Q: What does PET-OMat-S (machine-learned potential) give for tetragonal TiTaRu2 (P4/mmm) (+1% uniaxial strain along [001])?
A: The minimum optical phonon frequency ω_min at the Γ point (imaginary modes negative) is 124.5 cm⁻¹.

Task: estimate the HSE06 result for orthorhombic BST50 (Pmm2).
Answer: calculated minimum direct band gap 3.583 eV
Experimentally, BaSrTi2O6 (alloy, Pm-3m) has a smallest direct gap of 3.96 eV (film, optical transmittance).

Q: What does PBE give for hexagonal NaAg3Al (P6/mmm)?
A: The density of states within about 0.2 eV of the Fermi energy is 0.270 states/eV per atom.

Q: What does rev-vdW-DF2 give for Tl2GeCl3I3 (R3m) (+1.5% biaxial strain in the (0001) plane)?
A: The relative change in the (0001) interplanar spacing is -0.842 %.